crystal, space group, case, method, remark, result, experiment
trigonal Bi2Se, "P-3m1, trigonal", "P_{Se} defect (6-fold site), on 1 of 12 sublattice sites", PET-OMat-S (machine-learned potential), -, substitution energy 1.41 eV, -
ordered Zr0.5Ti0.5Si, -, "thin film exposing the (100) face, about 7 Å thick, orientation given in the ordered crystal's axes, with tantalum in place of the outermost titanium", HSEsol, doubtful: this k-mesh is coarse for a metal, work function 3.84 eV, -
orthorhombic ordered Ge0.5Si0.5O2, "Cmmm, orthorhombic", "(010) surface, 12.3-Å-thick slab", PBE, -, calculated smallest direct gap 2.407 eV, -
Al2PAs, P3m1, "(11-20) surface, 11.9 Å film", HSEsol, -, electron affinity 3.71 eV, -
orthorhombic hafnium nitride bromide (HfNBr), "Pmmn, orthorhombic", -, PBE+D3(BJ), -, lattice constant a 3.561 Å; lattice constant b 4.117 Å; lattice constant c 8.638 Å; density 7.145 g/cm³; mean distance to the nearest neighbour 2.332 Å; mean spacing of the layers 8.638 Å, "a = 3.561, b = 4.117, c = 8.644 Å (diffraction, on the paper's own axes)"
Li2NbSbO6, R3, "neutral Nb vacancy, 40-atom cell, from the pure elements", PBE, -, defect formation energy 16.97 eV, -
monoclinic zinc germanium dinitride (ZnGeN2), "P21/c, monoclinic", "(010) surface, 6.4-Å-thick slab", PBEsol, -, mean distance to the nearest neighbour 1.841 Å; distance between the film's outermost nuclei 4.888 Å; shortest distance between two atoms 1.746 Å, -
triclinic ordered Cs0.75K0.25TlO, "P1, triclinic", -, r²SCAN, -, mean electron mass 0.45 electron masses, -
rhombohedral cadmium metagermanate (CdGeO3), "R-3c, rhombohedral", "(11-20) surface, 7.9-Å-thick slab", r²SCAN, -, electron affinity 5.29 eV, -
orthorhombic TaVO4, "Cmmm, orthorhombic", "(100) surface, 9.8-Å-thick slab", vdW-DF, -, net moment 0.31 μB per atom, -
alpha-stannous oxide, -, "two-dimensional structure, 1L", r²SCAN+D3(BJ), -, electron affinity 2.33 eV, "SnO (P4/nmm): electron affinity 3.8 eV (printed film about 4 nm thick, UPS)"
Mg2SSe, R-3m, "(11-20) surface, 5.6 Å film", PBEsol, -, mean distance to the nearest neighbour 2.577 Å; distance between the film's outermost nuclei 3.957 Å; shortest distance between two atoms 2.510 Å, -
hexagonal lanthanum(III) chloride, -, "(0001) surface, 4.4-Å-thick slab", PBE, -, electron affinity 3.70 eV, -
TaAlB4, Pmmm, -, revTPSS, -, density of states within about 0.4 eV of the Fermi level 0.193 states/eV per atom, -
trigonal TiSnSe4, "P3m1, trigonal", "Cr_{Sn} defect, on 1 of 4 sublattice sites", rVV10, "doubtful: the moment doesn't fit the electron count, so bands are partly filled on this k-mesh", net spin moment of the cell 2.535 μB; largest spin moment on one atom 2.577 μB, -
monoclinic La3LuO6, "Cm, monoclinic", "(010) surface, 5.8-Å-thick slab", r²SCAN, doubtful: the cell's symmetry or starting geometry may have kept it from a lower structure, ionization potential 3.99 eV, -
chalcopyrite magnesium silicon nitride, -, "neutral V_{N} defect, calculated in a cell of 32 atoms", PBE, -, net spin moment of the cell 0.986 μB; largest spin moment on one atom 0.249 μB, -
monoclinic ordered Cd0.6Zn0.4S, "Cm, monoclinic", "neutral H_{i} defect, relative to the pure elements, supercell of 30 atoms", PBE, -, defect formation energy 1.99 eV, -
ordered AlTe0.5Se0.5, -, two-dimensional structure, PBEsol, -, lattice constant a 3.893 Å; mean distance to the nearest neighbour 2.550 Å; height between the outermost atoms 5.032 Å; mean distance from Al to its 4 nearest neighbours 2.566 Å, -
orthorhombic ordered W0.75Mo0.25Si2, "Immm, orthorhombic", "(010) surface, 11.8-Å-thick slab", PET-MAD-S 1.6 (machine-learned potential), -, surface energy 2.15 J/m², -
titania-II, "Pbcn, orthorhombic", "(010) surface, 5.4-Å-thick slab", SevenNet-0 (machine-learned potential), -, surface energy 0.65 J/m², "TiO2 (rutile, P42/mnm): mean surface energy 2.2 J/m² (calorimetry)"
tetragonal Na2CdSnTe4, "I-42m, tetragonal", "(100) surface, 12.3-Å-thick slab", LDA, -, calculated smallest direct gap 0.744 eV, -
W2MoS6, Cm, "sheet, 1 layer", PBE+D3(BJ), -, ionization potential 5.73 eV, -
tetragonal ordered NaMnAs0.5Sb0.5, "P4mm, tetragonal", -, LDA, -, largest spin moment on one atom 3.335 μB, -